Computed values

At the optB88-vdW level, zinc-blende cadmium(II) telluride [F-43m, cubic] (+1.5% shear strain between [001] and [110]) (remark: doubtful: the differences between the cells may be largely numerical noise or rounding; without LO-TO splitting) shows a highest optical phonon frequency at Γ of 134 cm-1. In experiments on unstrained CdTe (F-43m), the highest zone-centre phonon is 141 cm⁻¹ (Raman scattering).

According to DFT-PBEsol, KSbSr [P4/nmm, tetragonal] has a ΘD (elastic) of 130.1 K.

According to DFT-r2SCAN, As3In2Na6P [Cm, monoclinic] has a volume per atom of 25.6 Å^3/atom.

According to SevenNet-l3i5+D3(BJ) (machine-learned potential), Cd2S2Se3TeZn4 [C2, monoclinic] has a heat of formation of -0.62 eV/atom.

According to DFT-r2SCAN, Cu4GaMgZn2 [P4/mmm, tetragonal] has a mass per unit volume of 7.564 g/cc, an average nearest-neighbor distance of 2.553 angstrom, an a-axis lattice constant of 4.155 angstrom, a cell parameter along the c axis of 6.090 angstrom and a ⟨dNN⟩ (Cu site, 12-fold coordination) of 2.693 angstrom.

At the DFT-r2SCAN level, RbHS (rubidium bisulfide) [P21/m, monoclinic] (+0.75% biaxial strain in the (010) plane) shows an a-axis lattice constant of 4.621 angstrom, a cell parameter along the b axis of 5.109 angstrom, a cell parameter along the c axis of 6.950 angstrom, a mass per unit volume of 2.448 g/cc, an average nearest-neighbor distance of 1.922 angstrom and a minimum distance from S to its nearest neighbors of 1.345 angstrom.

According to SevenNet-0 (machine-learned potential), HfTiRu2 [Fm-3m] (-1.2% biaxial strain in the (001) plane) (remark: without LO-TO splitting) has a highest optical phonon frequency at Γ of 177 cm-1.

According to MACE-MPA-0 (machine-learned potential), BaS2 (barium disulfide) [Immm, orthorhombic] (remark: without LO-TO splitting) has a highest optical phonon frequency at Γ of 451 cm-1. As measured, BaS2 (C2/c) has a highest zone-centre phonon of 474 cm⁻¹ (nanostructure, Raman).

According to MS2, wurtzite gallium(III) antimonide (remark: doubtful: it includes the strain energy of another functional's geometry) has a total energy per atom referenced to the zinc-blende (B3) structure of 11.73 meV per atom.

At the DFT-PBEsol level, Ti2W2N3 [I4/mmm] (remark: without LO-TO splitting) shows a highest optical phonon frequency at Γ of 708 cm-1.

At the rVV10 level, Mo3SSe2Te3 [P3m1] shows a density of states N(E) averaged over approximately EF ± 0.2 eV of 0.433 states/eV per atom.

According to DFT-PBEsol, InAl2PAs2 [Imm2] (at 0.5 GPa) has a volume per atom of 23.5 Å^3/atom.

At the GLLB-SC level, Cd4MgS6Zn [P3m1, trigonal] shows a calculated minimum direct band gap of 2.791 eV.

At the DFT-r2SCAN level, V8Au [I4/mmm] (+1% biaxial strain in the (001) plane) shows a density of states N(E) averaged over approximately EF ± 0.2 eV of 0.973 states/eV per atom, an energy relative to the unstrained structure of 2.299 meV per atom and an average of the two in-plane principal stresses (tension taken as positive) of 2.739 GPa.

At the PET-OMat-S (machine-learned potential) level, Cd7Sn3 [C2/m] shows a Hill-averaged shear modulus GH of 5.78 GPa, a Hill Young's modulus EH of 16.61 GPa, a ν_VRH of 0.436, a longitudinal wave speed cL in a polycrystal of 2.582 km/s, a polycrystalline transverse sound velocity of 0.868 km/s and a ΘD (elastic) of 100.9 K.

According to DFT-r2SCAN, SbSrZr [I4/mmm, tetragonal] (remark: without LO-TO splitting) has a highest optical phonon frequency at Γ of 196 cm-1.